Simulation summary

crystal, symmetry, system, theory, remark, result, experiment
TaSTe, -, ultrathin sheet, PBE+D3(BJ), doubtful, WF 4.09 eV, -
GeBiSbSe4, -, "ultrathin sheet, 2L, θ = 180°, Se atop Bi", LDA, -, "near-Fermi-level density of states (DOS, window half-width ≈ 0.2 eV) 0.112 states/eV per atom", -
Nb3Ir, Pm-3n, -, PBE, -, formation enthalpy -0.43 eV/atom, -
Sn2Ge2S4Se3Te, P3m1, "(2,2) superlattice", revPBE+D3(BJ), -, "near-Fermi-level density of states (DOS, window half-width ≈ 0.4 eV) 0.244 states/eV per atom", -
WSeTe, -, "ultrathin sheet, 2L, θ = 180°, Te atop Se", PBE+D3(BJ), doubtful, VBM depth below vacuum 5.26 eV, -
MoWGe2Si2, Cmm2, "(2,2) superlattice", PBEsol, -, mean atomic volume 14.4 Å3/atom, -
Sb2SeTe2, -, "ultrathin sheet, 2L, θ = 180°, Se atop Te", LDA, doubtful, VBM depth below vacuum 4.47 eV, -
LaPt2GeSi, P4/nmm, -, optB88-vdW, -, "near-Fermi-level density of states (DOS, window half-width ≈ 0.4 eV) 0.497 states/eV per atom", -
B2 LiMg, Pm-3m, -, r²SCAN, -, "near-Fermi-level density of states (DOS, window half-width ≈ 0.4 eV) 0.382 states/eV per atom; Hill shear modulus 18.16 GPa; E_VRH 44.39 GPa; elastic modulus C11 38.06 GPa; elastic modulus C12 20.92 GPa; elastic modulus C44 29.87 GPa", -
VAsBr, -, ultrathin sheet, PBE+D3(BJ), doubtful, VBM depth below vacuum 4.07 eV, -
MgZnCd2Te4, Pmm2, "(1,1) superlattice", PBEsol, -, average bond length from Mg to its 4 closest atoms 2.784 angstrom, -
CsKSn2I6, P4/mmm, "(2,2) superlattice", LAK, doubtful: it includes the strain energy of another functional's geometry, formation enthalpy -1.10 eV/atom, -
MnFeW2Si4, Pmm2, "(1,1) superlattice", MACE-MPA-0 (machine-learned potential), -, B_0 151 GPa, -
HgZnS2, R3m, -, MACE-MPA-0 (machine-learned potential), -, formation enthalpy -0.44 eV/atom, -
MnFe3Pt2Co2, Amm2, -, LAK, doubtful: it includes the strain energy of another functional's geometry, formation enthalpy -0.20 eV/atom, -
ZrIn, Pnma, -, PBEsol, -, density ρ 7.579 g/cc; average nearest-neighbor distance 2.857 angstrom; unit cell dimension a 7.631 angstrom; cell length b 4.116 angstrom; c-axis lattice parameter 5.749 angstrom; average bond length from Zr to its 7 closest atoms 3.019 angstrom, -
BiScO3, R3m, -, PBEsol, -, mean atomic volume 14.5 Å3/atom, BiScO3 (C2): volume 13.73 Å³/atom (diffraction)
MoS2, -, "ultrathin sheet, 180°-twisted bilayer with S in the hollow position", PBE+D3(BJ), -, interlayer binding energy of the bilayer 0.468 J m⁻², -
Zr2SiGeO8, I-4, -, PBEsol, -, mean atomic volume 10.1 Å3/atom, -
WGeSi, Cmcm, -, LDA, -, mean atomic volume 14.0 Å3/atom, -
GaAlSb2, Cm, -, HSE06@PBE, -, calculated band gap 1.18 eV, -
Bi2Se3, -, "ultrathin sheet, bilayer, parallel stacking, Se over Se", LDA, -, electron affinity χ 5.18 eV, -
TaNbAsP, Pmm2, 1 + 1 superlattice, PET-OMat-S (machine-learned potential), -, mean atomic volume 16.9 Å3/atom, -
PtAg2Au2, P2/c, "(2,2) superlattice", PET-OMat-S (machine-learned potential), -, Hill shear modulus 31.47 GPa; E_VRH 87.47 GPa; Poisson's ratio from the Hill-averaged bulk and shear moduli 0.390; polycrystalline longitudinal sound velocity 3.347 km/s; polycrystalline transverse sound velocity 1.424 km/s; elastic Debye temperature θ_D 185.6 K, -